Computed values

Compound; Symmetry; Case; Functional; Remark; Result; experimental value
ScZrRu2; Fm-3m; -; r²SCAN; -; total magnetic moment per atom 0.0 μ_B/atom; -
rhombohedral Hg2Hf3C2 (0001) surface; R-3m; -; r²SCAN; on (0001), nearest to Hg; r2SCAN activation energy for H2 dissociation from the gas phase 0.65 eV; -
monoclinic LuTmCl6; C2; -; r²SCAN; -; E_form -2.6 eV/atom; -
beta-SnSe; -; -; r²SCAN+rVV10; -; mean atomic volume 27 Å^3/atom; SnSe (Fm-3m): volume = 27.27 Å³/atom (diffraction)
hexagonal AlCrB4; P6/mmm; V_{Al}^{0}, Al-rich limit; r²SCAN; -; E_form 0.5 eV; -
orthorhombic ordered In0.75Ga0.25N; Pmn2_1; -; HSE06+D3; -; "calculated min. direct gap 1.27 eV; calculated band-gap energy (incl. SOC) 1.27 eV; mass density 6.98 g/cm3; decomposition energy (negative if stable) 21 meV/atom"; -
Sr12GeAs3N4; Im-3; -; r²SCAN; -; total magnetic moment per atom 0.0 μ_B/atom; -
trigonal Ta7Y3O22; P321; -; HSE06; -; total magnetic moment per atom 0.0 μ_B/atom; -
tetragonal GaEu3O (100) surface; P4/mbm; -; r²SCAN; -; WF 2.3 eV; -
monoclinic CoRbSe2; C2/c; -; HSE06; -; calculated band gap 1.4 eV; -
orthorhombic Sc4Se3SCl4; Cmm2; -; r²SCAN+D4; -; "G 19 GPa; tensile modulus 47 GPa"; -
tetragonal Zn2Ba8Li6NF23; I4/mmm; -; r²SCAN; -; "G 44 GPa; tensile modulus 112 GPa"; -
Li9Ti20N30; C2; -; r²SCAN; -; E_form -1.6 eV/atom; -
hexagonal AgRb5P2; P6_3/mmc; -; r²SCAN+rVV10; -; mean atomic volume 36 Å^3/atom; -
monoclinic GaBeCuSe3; P2_1; -; DD-r²SCANH with spin-orbit coupling; -; calculated band gap 2.4 eV; -
Ba6Ge14OsSi9O54; Pm; -; a learned potential, harmonic, on a structure that the potential relaxed and DFT didn't; -; "lowest Γ-point optical phonon frequency from a machine-learned potential (negative if imaginary) -165 1/cm; highest Γ-point phonon frequency without LO-TO splitting (machine-learning potential) 1108 1/cm; lowest cell-doubling zone-boundary phonon frequency (MLIP, imaginary modes shown as negative) -165 1/cm; wavenumber of the largest imaginary mode from a machine-learned force field (written as negative, 0 if absent) -165 1/cm; phonon ω_max (MLIP) 1151 1/cm"; -
rhombohedral Zr6CrBr12 (10-11) surface; R-3; spin-restricted; r²SCAN; -; γ_surf 0.1 J/m2; -
TiNiCu2; Pmmn; -; r²SCAN; -; "Fermi velocity (RMS average) 3.15 10⁵ m/s; a-axis plasma frequency 4.78 eV; ħω_p,b 3.18 eV; ħω_p,c 2.92 eV"; -
GeSi39C40; P3m1; -; r²SCAN; -; calculated band gap 1.6 eV; -
tetragonal PtBa2; P4_2/mnm; elements: metals; r²SCAN; another defect is cheaper; minimum site-exchange energy of two unlike atoms 6.30 eV; -
NiCu2AgAuAl2; P4/nmm; (110) surface, no spin; r²SCAN; -; γ_surf 1.3 J/m2; -
tetragonal GaNaGeSe4; I-4; -; r²SCAN+rVV10; -; "G 9 GPa; tensile modulus 24 GPa"; -
ZrRh2SnSb2; P-42m; -; r²SCAN+rVV10; -; mean atomic volume 20 Å^3/atom; -
hexagonal RaO; P6_3/mmc; -; r²SCAN; -; bulk modulus B 54 GPa; -